## La8Pd9Se12 (space group I-42d)
r²SCAN results
bulk modulus B_0: 74 GPa

## Zr4N5 (space group I4/m)
r²SCAN results
bulk modulus B_0: 211 GPa

## CdZnSeS (space group Pca2_1)
r²SCAN results
bulk modulus B_0: 63 GPa

## UAl3 (uranium trialuminide) (space group I4/mmm)
r²SCAN results
bulk modulus B_0: 75 GPa

## CsNb3O7 (space group Pnma)
r²SCAN results
bulk modulus B_0: 53 GPa

## NaInGeSe4 (space group Pnma)
r2SCAN+rVV10 results
bulk modulus B_0: 30 GPa

## Mn2B (dimanganese boride) (space group Cmcm)
r²SCAN results
bulk modulus B_0: 129 GPa

## ZrW2O8 (space group P213)
r2SCAN+rVV10 results
bulk modulus B_0: 101 GPa
expt.: bulk modulus 75.5 GPa (alpha, cubic, single crystal, 300 K, pulse-echo ultrasound)

## La6W7O30 (space group R-3)
r2SCAN+U results
bulk modulus B_0: 123 GPa

## Ti2Te3 (space group R-3)
r2SCAN+rVV10 results
bulk modulus B_0: 50 GPa

## ErRh3Be2 (space group Imma)
GGA-PBEsol results
bulk modulus B_0: 168 GPa

## Zr5In4 (space group I4/mmm)
GGA-PBEsol results
bulk modulus B_0: 101 GPa

## Co2CuTe (space group P4mm)
r²SCAN results
bulk modulus B_0: 32 GPa

## BaLu2Te4 (space group Pnma)
r2SCAN+rVV10 results
bulk modulus B_0: 46 GPa

## PbSbF7 (space group P21)
r²SCAN results
bulk modulus B_0: 15 GPa

## SrLa7Zr6N14 (space group R-3)
r²SCAN results
bulk modulus B_0: 172 GPa

## half-Heusler NiZnSb
r²SCAN results
bulk modulus B_0: 112 GPa

## V3(PO4)2 (vanadium(II) phosphate) (space group Cmce)
r2SCAN+U results
bulk modulus B_0: 151 GPa

## Fe5As2Te2 (space group C2/m)
r²SCAN results
bulk modulus B_0: 63 GPa

## Sc2RuAl (space group Fm-3m)
r²SCAN results
bulk modulus B_0: 118 GPa

## PdHf7O16 (space group P1)
r²SCAN results
bulk modulus B_0: 178 GPa

## Ti6Hg2PbC3 (space group P63/mmc)
r²SCAN results
bulk modulus B_0: 138 GPa

## KCuCO3 (space group C2/m)
r²SCAN results
bulk modulus B_0: 34 GPa

## La16Ni8O33 (space group P-4)
r2SCAN+U results
bulk modulus B_0: 133 GPa

## Zr2Si3 (space group Pmma)
r²SCAN results
bulk modulus B_0: 136 GPa

## K4B9C14N5 (space group R3)
r²SCAN results
bulk modulus B_0: 89 GPa

## VO2F·H2O (space group Pc)
r2SCAN+rVV10 results
bulk modulus B_0: 38 GPa

## Sc6Al2N (space group Fm-3m)
r²SCAN results
bulk modulus B_0: 83 GPa

## PdGaSn (space group F-43m)
r²SCAN results
bulk modulus B_0: 96 GPa

## LaPrF6 (space group P321)
r²SCAN results
bulk modulus B_0: 116 GPa

## Rh2Ir2Si3As (space group Pc)
r²SCAN results
bulk modulus B_0: 208 GPa

## CaSi2 (calcium disilicide) (space group P6_3/mmc)
r²SCAN results
bulk modulus B_0: 62 GPa